CaC4O4 (I41/amd): theory against experiment

### Lattice constant a
| source | value | notes |
|---|---|---|
| expt. | 6.878 Å | SrADC type, tetragonal, 300 K, X-ray diffraction |
| r2SCAN | 6.899 Å | calculated |
| HSE06 | 6.936 Å | calculated |

### Lattice constant c
| source | value | notes |
|---|---|---|
| expt. | 10.201 Å | SrADC type, tetragonal, 300 K, X-ray diffraction |
| HSE06 | 10.24 Å | calculated |
| r2SCAN | 10.21 Å | calculated |